Calculated properties

As measured, CsLaP4O12 (P21) has a volume of 16.23 Å³/atom (293 K, diffraction).
Q: What does revPBE+D3 give for monoclinic CsLaP$_{4}$O$_{12}$ [P2$_{1}$, No. 4]?
A: The volume per atom is 16.6 Å3/atom.

Task: estimate the r²SCAN+rVV10 result for orthorhombic BaCoF$_{4}$ [Cmc2$_{1}$, No. 36].
Answer: cohesive energy E$_{coh}$ 5.06 eV atom⁻¹

Q: What does optB86b-vdW give for β-pyrochlore KOs$_{2}$O$_{6}$?
A: The spin contribution to the Os magnetic moment is 0.00 μ_B.

Task: estimate the SCAN result for hexagonal Lu$_{5}$In$_{3}$ [P6$_{3}$/mcm, No. 193].
Answer: volume per atom 26.2 Å3/atom

Task: estimate the PBE0 result for triclinic BaZnP$_{2}$O$_{7}$ [P$\bar{1}$, No. 2].
Answer: lattice parameter along the a axis 5.325 Å, length of lattice vector b 7.493 Å, c-axis length 7.599 Å, α 102.76 deg, β 93.00 deg and angle between the a and b axes 94.16 deg

Q: What does HSE06+D3 give for orthorhombic NaMgF$_{3}$ [Pnma, No. 62]?
A: The theoretical band gap is 9.54 eV.

Measurements on GaP (F-43m) find a C44 of 71.6 GPa (zincblende).
Task: estimate the HSE06+D3 result for zinc-blende GaP [F$\bar{4}$3m, No. 216].
Answer: C$_{33}$ 149 GPa, C$_{44}$ 75.7 GPa and C$_{66}$ 75.7 GPa

Q: What does AM05 give for perovskite KZnF$_{3}$ [Pm$\bar{3}$m, No. 221]?
A: The theoretical smallest valence-to-conduction band separation at the same k-point is 5.47 eV.

Q: What does rev-vdW-DF2 give for spinel CdFe$_{2}$O$_{4}$ [Fd$\bar{3}$m, No. 227]?
A: The spin contribution to the Fe magnetic moment is 3.56 μ_B.

Experiment gives LaH2 (Fm-3m) a formation enthalpy of -207.5 kJ/mol.
Q: What does revTPSS give for fluorite-type LaH$_{2}$?
A: The formation enthalpy is -0.70 eV atom⁻¹.

Task: estimate the r²SCANh result for hexagonal LuCo$_{3}$B$_{2}$ [P6/mmm, No. 191].
Answer: net spin moment 0.17 μ_B/atom

Task: estimate the rev-vdW-DF2 result for TaMn$_{2}$ Laves phase (remark: in its own antiferromagnetic order).
Answer: net spin moment 0.00 μ_B/atom